Simulation summary

ordered CuIn₀.₅Al₀.₅O₂ (P6̄m2); BLYP+D3(BJ); computed energy gap: 0.64 eV
barium tritelluride (P4̄2₁m); PET-OMat-S (machine-learned potential); V/N: 35.8 Å3/atom
ordered Li₃OCl₀.₅Br₀.₅ (P4/mmm), +3.6% [001] uniaxial strain; HSE06@PBE; computed energy gap: 5.94 eV
Na₂TeCl₃Br₃ (R3m); PET-OMAD-S+D3(BJ) (machine-learned potential); frequency of the lowest Γ-point optical mode (negative values denote imaginary frequencies): -64.06 1/cm
In2GaAlAs4 (Pmm2); PBE+D4; V/N: 25.5 Å3/atom
TaNbN (P31m); DFT (r2SCAN); V/N: 13.4 Å3/atom
Zn₃CdMg₂O₆ (P3m1); DFT (PBE); frequency of the lowest Γ-point optical mode (negative values denote imaginary frequencies): 55.19 1/cm
CoRh₆Mn (P6̄m2), -3.6% uniaxial deformation along [11̄00], cell otherwise fixed; DFT (PBE); net magnetization: 0.05 μ_B/atom
delafossite CuScO2 (R-3m); DFT (PBEsol); ΔH_f: -2.40 eV atom⁻¹
GaAl2N2P (P21), +1% uniaxial strain along [100]; PET-OMAD-S (machine-learned potential); strain energy: 0.871 meV atom⁻¹; axial stress under uniaxial loading (tensile positive): 2.077 GPa
MoTiN₂ (P6̄m2); PET-MAD-S 1.6 (machine-learned potential); V/N: 9.9 Å3/atom
cubic Ba2BiTaO6 (Fm-3m), +0.75% uniaxial strain along [001]; PET-MAD-S 1.6+D3(BJ) (machine-learned potential); frequency of the lowest Γ-point optical mode (negative values denote imaginary frequencies): -145.6 1/cm
SnSrAu₂O₄ (P3̄m1); MACE-MPA-0 (machine-learned potential); V/N: 17.8 Å3/atom
ordered Cs₀.₅Rb₀.₅Os₂O₆ (I4̄m2), -3% biaxial strain parallel to (001); DFT (PBEsol) (remark: doubtful: the cells may differ in a second way, such as a distortion that only some of them made, so their differences needn't come from the stated change); strain energy: 18.06 meV atom⁻¹
Al₂RuB₆ (R3̄m); DFT (PBE); density of electronic states g(E) within roughly 0.2 eV on either side of the Fermi level: 0.446 states/eV per atom
Mn₂Ti Laves phase; MACE-MPA-0 (machine-learned potential); V/N: 12.7 Å3/atom [measured: volume 13.27 Å³/atom (diffraction)]